| Formula | Symmetry | Case | measured | Method | Cell volume per atom [A^3/atom] |
|---|---|---|---|---|---|
| Ag5Cu4Ge2Sb | P3m1 | - | - | PBEsol | 16.1 |
| Sr3C | Cmme, no. 67 | at 1 GPa | - | PBEsol | 32.4 |
| NaAgC2N2 | R-3m, no. 166 | - | NaAgC2N2 (C2/c): volume = 17.61 Å³/atom (diffraction) | PBEsol | 17.1 |
| C3Si2 | Imma, no. 74 | - | - | r2SCAN | 9.6 |